compound, symmetry, system, theory, remark, result, experiment
Pb7 S6 Se2 Sn1, P2/m, biaxially strained by +1.5% in the (100) plane, PBE0, "doubtful: the k-points may have missed a band edge, or a crossing of bands", calculated minimum direct band gap 1.172 eV, -
S2 W1, P-6m2, biaxially strained by +1.5% in the (0001) plane, LC-ωPBE, -, calculated minimum direct band gap 6.013 eV, unstrained S2 W1 (P63/mmc): smallest direct gap 1.97 eV (spectroscopic ellipsometry)
Os1 Ru3 Se4 Te4, C2/m, under uniaxial strain of -0.75% in the [100] direction, GGA-PBEsol, doubtful: the gap is so narrow that the bands may be crossed or inverted, calculated minimum direct band gap 0.180 eV, -
F6 In1 Rh1, R-3, -, HSE, -, calculated minimum direct band gap 3.852 eV; m_h* (harmonic average over directions) 4.719 m₀, -
As1 B1 Ga2 P2, I-4m2, -, PBEsol+D3(BJ), -, calculated minimum direct band gap 0.525 eV, -
C12H14Cl2N2O8, P-1, under 1.5 GPa, GW (G₀W₀@r²SCAN), -, calculated minimum direct band gap 6.163 eV, -
Au3 Cs1 Rb2 Sb2, R-3m, at the lattice parameters of CsK2Au3Sb2, PBEsol+D3, -, calculated minimum direct band gap 0.655 eV, -
P4 S9, P21/c, under uniaxial strain of +2% in the [100] direction, BEEF-vdW, -, calculated minimum direct band gap 2.639 eV, -